rutile-type WO₂ | DFT-PBE (remark: doubtful: it includes the strain energy of another functional's geometry) | formation energy: -1.85 eV per atom; vs experiment: WO2 (P21/c): formation enthalpy -1.97 eV/atom (298 K)
orthorhombic ordered WGe₀.₅Si₁.₅ in Cmmm, #65 | DFT-PBE (remark: doubtful: it includes the strain energy of another functional's geometry) | formation energy: -0.20 eV per atom
zinc-blende AlP in F4̄3m, #216, strained +2.25% in shear between [110] and [001] | DFT-PBE | energy relative to the unstrained cell: 2.002 meV/atom | shear stress: 1.351 GPa
LaLuO3 in P3m1, at 4 GPa | PBE0@PBE | theoretical smallest direct gap: 7.088 eV; vs experiment: LaLuO3 (Pnma): optical gap 5.6 eV (at an unstated temperature, on a single crystal)
La2Ag4TlCd in P4/mmm | DFT-PBE | lowest optical phonon at the zone centre (negative if imaginary): -30.73 cm⁻¹
cubic PtSe in Fm3̄m, #225 | DFT-PBE | bulk modulus: 131 GPa
tetragonal ordered Ag₂Sb₀.₅As₀.₅ in P4mm, #99, -1.5% [100] uniaxial strain | DFT-PBEsol | density of states within about 0.2 eV of the Fermi level: 0.421 states/eV per atom
rhombohedral Ni₄AgCuSn₂ in R3̄m, #166 | DFT-PBEsol | formation energy: -0.14 eV per atom
trigonal NbMoCN in P3m1, #156, +1.5% [0001] uniaxial strain | DFT-r2SCAN | theoretical band gap: 0.00 eV
MgLaLuO4 in I4mm | DFT-PBE | electron effective mass: 0.57 electron masses
B2 CoTi | r2SCAN+rVV10 | formation energy: -0.43 eV per atom; vs experiment: formation enthalpy -82.6 kJ/mol, or -0.428 eV/atom (298 K, direct synthesis calorimetry)
orthorhombic Ti₂W₃ in Fmmm, #69, biaxially strained by -2.25% in the (010) plane, cell otherwise fixed | EAM (force field) | energy relative to the unstrained cell: 26.76 meV/atom | mean in-plane stress, positive in tension: -12.15 GPa